Calculated properties

Task: estimate the r²SCAN+rVV10 result for thallium(I) metavanadate (space group Pbcm).
Answer: formation energy from the elements -2.12 eV/atom

Q: What does r²SCAN give for GaPSi3 (space group Pmn21)?
A: The average electron effective mass is 0.37 m_e.

Task: estimate the r²SCAN result for LaCoN3 (space group C2/m) (temperature: 300, grain: 50).
Answer: four-phonon contribution to the total scattering rate of heat-carrying phonons at 300 K (BTE, r2SCAN) 20 %, Λ50 at 300 K (phonon BTE, r2SCAN) 24.6 nm and fraction of bulk lattice thermal conductivity retained at a grain size of 50 nm at 300 K (r2SCAN) 64 %

Task: estimate the r²SCAN result for LaSbO3 (space group P21/c).
Answer: formation energy from the elements -2.61 eV/atom

Task: estimate the r²SCAN+rVV10, for the best-conducting or the mean polarisation result for Bi2Nb2PbS4 (space group R-3m).
Answer: energy of the lowest-lying plasmon mode for the most conducting or the mean polarization 18.75 eV

Task: estimate the HSE06 result for InO3Ta (space group R-3).
Answer: theoretical electronic band gap 1.35 eV

Q: What does GW (G0W0@r²SCAN) give for AsLiSnTe (space group Pca21) (start: r²SCAN)?
A: The theoretical electronic band gap is 1.84 eV.

Task: estimate the HSE06 result for AgIn2Te3I (space group P1).
Answer: theoretical smallest valence-to-conduction band separation at the same k-point 1.64 eV

Q: What does r²SCAN give for Al2Se3 (space group Cc)?
A: The theoretical electronic band gap is 2.52 eV.
Experimentally, it has a band gap of 3.1 eV.

Task: estimate the r²SCAN result for KScTe4Zn2 (space group C2/m).
Answer: magnetization M 0.00 Bohr magnetons per atom

Q: What does DD-r²SCANH with spin-orbit coupling give for Cl2CsLi (space group P4/nmm)?
A: The theoretical electronic band gap is 8.54 eV.

Q: What does r²SCAN+rVV10 give for As2O3Sr3Te3 (space group R3m)?
A: The theoretical electronic band gap is 0.84 eV.

Q: What does an optimally tuned hybrid (PBE-based) give for lutetium(III) chloride (space group P63/mmc)?
A: The tuned short-range Hartree–Fock exchange fraction is 43.8 % and the WF spread Ω for the orbital used to tune the hybrid is 1.38 Å².

Task: estimate the r²SCAN result for antimony monophosphide (space group Fm-3m).
Answer: formation energy from the elements 0.16 eV/atom

Task: estimate the r²SCAN+rVV10 result for LiSn (space group I41/amd).
Answer: cell volume per atom 20.8 Å³ per atom
Measurements on LiSn (P2/m) find a volume of 20.53 Å³/atom (diffraction).

Q: What does PBEsol, fully quasi-harmonic give for LaOPRu (space group P4/nmm)?
A: The direction-averaged CLTE (PBEsol, full QHA, T = 300 K) is 7.3 ppm/K.